DFT results

compound & space group & case & functional & remark & V/N [Å^3/atom] & experiment \\
\hline
cubic perovskite BaNbO₃ & - & -2% isotropic strain within the (110) plane & PBEsol & - & 13.2 & unstrained BaNbO3 (Pm-3m): volume 13.18 Å³/atom (diffraction) \\
ordered Mg₀.₅Zn₀.₅Se & P-6m2, No. 187 & - & PBEsol+D3(BJ) & - & 22.3 & - \\
CoRu₂Sb & Fm-3m, No. 225 & +3% isotropic strain within the (111) plane & rVV10 & - & 15.6 & - \\
Cd₃Zn₂STe₄ & Cm, No. 8 & - & PET-OMat-S (machine-learned potential) & - & 31.3 & - \\
Cu₂GeSe₃ (copper germanium selenide) & Cmc2₁, No. 36 & - & PBEsol & - & 21.3 & Cu2GeSe3 (Cc): volume 21.48 Å³/atom (293 K, diffraction) \\
Sr2ZnO2I2 & C2/m & - & MACE-MPA-0 (machine-learned potential) & - & 25.3 & - \\
Sn₄PbCdSe₆ & C2/m, No. 12 & - & MACE-MPA-0 (machine-learned potential) & - & 27.4 & - \\
SrNiBr₆ & R-3, No. 148 & - & r2SCAN & - & 29.2 & - \\
Ir₄Au₅Ni & P4/mmm, No. 123 & - & r2SCAN & - & 15.5 & - \\
Be₈ZrTa₃ & Fmmm, No. 69 & - & r2SCAN & - & 11.9 & - \\
ordered AlSb₀.₆As₀.₄ & C2, No. 5 & - & MACE-MPA-0+D3(BJ) (machine-learned potential) & - & 26.1 & - \\
HfTaSi₂C₄ & P3m1, No. 156 & - & r2SCAN & - & 12.7 & - \\
C₁₃H₆Cl₂N₃O₂ & P2₁/c, No. 14 & - & rVV10 & - & 11.8 & volume 12.42 Å³/atom (293 K, diffraction) \\
CoNiSn & F-43m & - & WC & not the ground state & 15.4 & CoNiSn (P63/mmc): volume 12.76 Å³/atom (diffraction) \\
Ag₂AlBO₄ & I-4, No. 82 & - & r2SCAN & - & 10.9 & - \\
Sc6AlN7 & I4/mmm & at 1.5 GPa & PET-OMat-S (machine-learned potential) & - & 11.1 & - \\